{"formula": "CdAlSbTe", "sg": "Pmn21", "xc": "HSE06", "calculated band gap [eV]": 1.8}
{"formula": "huntite-type holmium aluminium borate", "xc": "Boltzmann equation in r2SCAN", "share of the lattice thermal conductivity that is tunnelling between modes at 300 K by the Boltzmann equation in r2SCAN [%]": 6.06, "ratio of the best direction's lattice thermal conductivity to the worst's at 300 K by the Boltzmann equation in r2SCAN": 1.05, "lattice thermal conductivity in its worst direction at 300 K by the Boltzmann equation in r2SCAN [W/(m K)]": 9.72, "mean width of the phonons, as a share of their frequency, at 300 K by the Boltzmann equation in r2SCAN [%]": 1.04, "mean lattice thermal conductivity in r2SCAN at 300 K [W/(m K)]": 9.87}
{"formula": "Co5Ga6", "sg": "Immm", "case": "gap: HSE06", "xc": "an index that was given by hand", "remark": "with an index that was given by hand", "mask's difference in best focus between two pitches [nm]": 5.5, "thickness for an optical density of 3 at 193 nm [nm]": 46, "contrast of the mask's dense lines [%]": 96.1, "film's refractive index n at 193 nm": 2.26}
{"formula": "hafnium tin carbide MAX phase", "xc": "r²SCAN", "shear modulus [GPa]": 94, "Young's modulus [GPa]": 232, "observed": "Young's modulus = 237 GPa"}
{"formula": "orthorhombic NaCl·H2O", "sg": "Pmma", "xc": "HSE06", "calculated least direct gap [eV]": 6.52}
{"formula": "tetragonal AlGe2Sb", "sg": "I-42d", "xc": "r2SCAN+rVV10", "formation energy [eV per atom]": 0.0}
{"formula": "A15 SnMo3", "sg": "Pm-3n", "xc": "GGA-PBEsol", "shear modulus [GPa]": 112, "Young's modulus [GPa]": 289}
{"formula": "Tb2NiSi3", "sg": "P6/mmm", "xc": "r²SCAN", "remark": "4f levels left out", "calculated band gap [eV]": 0.0}
{"formula": "tetragonal Cs2KTaO8", "sg": "I-42m", "xc": "r²SCAN", "density [g/cm³]": 4.77, "energy above competing phases [meV/atom]": 152, "cohesive energy [eV/atom]": 4.29}
{"formula": "orthorhombic CoVP(101) surface", "sg": "Pnma", "xc": "r²SCAN", "work function [eV]": 4.2}
{"formula": "tetragonal InMoHf2", "sg": "P4/mmm", "xc": "the bands' velocities (r2SCAN, with PBEsol's spin-orbit correction)", "plasma energy in r2SCAN, with any correction for spin-orbit coupling [eV]": 3.89}
{"formula": "cubic Cu7Pd", "sg": "Fm-3m", "xc": "r²SCAN", "volume [Å³ per atom]": 12}
{"formula": "tetragonal Lu2Ba3O6", "sg": "I4/mmm", "xc": "r2SCAN with the gap of HSE06, with independent particles", "highest principal long-wave refractive index": 2.00, "energy of the single oscillator that stands for its dispersion [eV]": 8.8}
{"formula": "rhombohedral IrCa3O6", "sg": "R-3", "xc": "r2SCAN with the gap of HSE06, with independent particles", "film's extinction coefficient k at 193 nm": 0.08, "film's refractive index n at 193 nm": 2.13}
{"formula": "orthorhombic Ni6MoTi", "sg": "Pmm2", "xc": "phonons alone in r2SCAN, at 300 K", "mean free path of electrons at 300 K in r2SCAN, with any correction for spin-orbit coupling [nm]": 5.4, "phonon-limited resistivity at 300 K in r2SCAN, with any correction for spin-orbit coupling [μΩ cm]": 31.68}
{"formula": "orthorhombic iron cobaltite", "sg": "Imma", "xc": "Boltzmann equation in r2SCAN+U", "remark": "without scattering by spins", "ratio of the best direction's lattice thermal conductivity to the worst's at 300 K by the Boltzmann equation in r2SCAN+U": 1.05, "lattice thermal conductivity in its worst direction at 300 K by the Boltzmann equation in r2SCAN+U [W/(m K)]": 31.10, "mean lattice thermal conductivity in r2SCAN+U at 300 K [W/(m K)]": 31.7}